DFT results

Ga3AsTe3 in R3m, at 3 GPa | optB88-vdW | DOS within ~0.2 eV of EF 0.345 states/eV per atom
CaPbTe2 in P4/mmm | PBEsol | V/N 33 Å3/atom
CO2 in P42/mnm, P41212 starting geometry | r2SCAN+rVV10 | relative total energy (R-3c phase taken as zero) -0.97 meV/atom
Rb2CaSnTe4 in I-42m | HSE06 (remark: doubtful) | hole effective mass (harmonic mean over directions) 1.153 m_0
ZrTa5B6 in C2/m, +1% biaxial strain in the (001) plane | r2SCAN | longest Ta–neighbour distance in the first coordination sphere 2.340 Å | perpendicular strain ε⊥ along the (001) normal -0.617 %
OsTlI6 in R-3m | PBEsol | DOS within ~0.4 eV of EF 0.674 states/eV per atom | maximum site-projected spin moment 0.737 μ_B
D024 TiPt3, under +2.25% shear between [0001] and [11-20] | vdW-DF2 | DOS within ~0.4 eV of EF 0.618 states/eV per atom
Au2InGaTe4 in I-42m | r2SCAN (remark: without LO-TO splitting) | highest Γ-point phonon frequency 198 cm⁻¹
Au6ZnGa in Pmmm | PBEsol (remark: doubtful) | reflectivity R(λ = 589 nm) 76.85 % | extinction coefficient κ (λ = 589 nm) 3.738 | refractive index at 193 nm 1.606
MgCd5O6 in P31m | HSE06 (remark: doubtful: it includes the strain energy of another functional's geometry) | enthalpy of formation -1.3 eV atom⁻¹
La8Pt2Se2TeS3 in C2/m | r2SCAN | V/N 28 Å3/atom
Ti3VCrN5 in R3m, +2% biaxial strain in the (0001) plane | PBEsol | net spin moment 0.2 Bohr magnetons per atom
Hf3TiSe5Te3 in P3m1 | r2SCAN+D3(BJ) | DOS within ~0.4 eV of EF 0.254 states/eV per atom
Sr2Zn4GeSi3 in P-4m2, +2% isotropic strain within the (001) plane | WC | DOS within ~0.2 eV of EF 0.235 states/eV per atom | strain energy Es 6.386 meV/atom | mean biaxial stress (tension positive) 2.430 GPa
AlAsO4 in P1 | SCAN (remark: doubtful: it includes the strain energy of another functional's geometry) | enthalpy of formation -2.0 eV atom⁻¹ [lab value: AlAsO4 (P3121): formation enthalpy = -1431.1 kJ/mol (298.15 K)]
Ni2Cu3Pt3Al2 in Pm | LDA (remark: doubtful: it includes the strain energy of another functional's geometry) | enthalpy of formation -0.2 eV atom⁻¹
Ag2CuInS4 in C2 | PBEsol | V/N 21 Å3/atom
Zn2OCl2 in Fddd, +1.5% uniaxial strain along [001] | HSE06 | electron effective mass m* 0.32 m_0
Ge3Si3N8 in C2 | PET-MAD-S 1.6+D3(BJ) (machine-learned potential) (remark: without LO-TO splitting) | highest Γ-point phonon frequency 939 cm⁻¹
Ga2Al3As5 in Cm | HSE06 | calculated band-gap energy 2.1 eV
W2TiSiC4 in P3m1 | PBEsol | enthalpy of formation 0.2 eV atom⁻¹
TiWS3Se in P3m1 | HSE06+D3(BJ) | calculated band-gap energy 0.0 eV
TlAuCdS2 in P2/c | PET-MAD-S 1.6 (machine-learned potential) | bulk modulus B0 26 GPa
MgMn2Sn2O5 in Cm | LDA (remark: not the ground state) | maximum site-projected spin moment 4.592 μ_B
YFe2Al2 in I4/mmm, no spin | LDA | DOS within ~0.4 eV of EF 1.141 states/eV per atom
Sc3AuGa3Ge2 in P-62m | HSE06 | bulk modulus B0 93 GPa
Ba2SiSSe3 in P21/m | PBEsol | enthalpy of formation -1.5 eV atom⁻¹
Co3Pt in I4/mmm, -1.5% uniaxial strain parallel to [001] | PBEsol | mean transverse strain ε_trans 0.578 %
NbMn2Ga in Fm-3m | AM05 | enthalpy of formation -0.2 eV atom⁻¹
IrGe in P63/mmc | HSE06 | enthalpy of formation -0.4 eV atom⁻¹ [lab value: IrGe (Pnma): formation enthalpy = -66.2 kJ/mol (by direct synthesis calorimetry)]
TiVPb2S8 in P-3m1 | PBEsol+DMFT | largest long-lived d-shell local moment in the paramagnetic state 1.284 μ_B | largest instantaneous d-electron local moment 2.075 μ_B | quasiparticle mass enhancement 1/Z 2.078
InAl5P2As4 in Cm, cell parameters taken from InAl5P2Sb4 | evGW@r2SCAN | calculated direct band gap 1.493 eV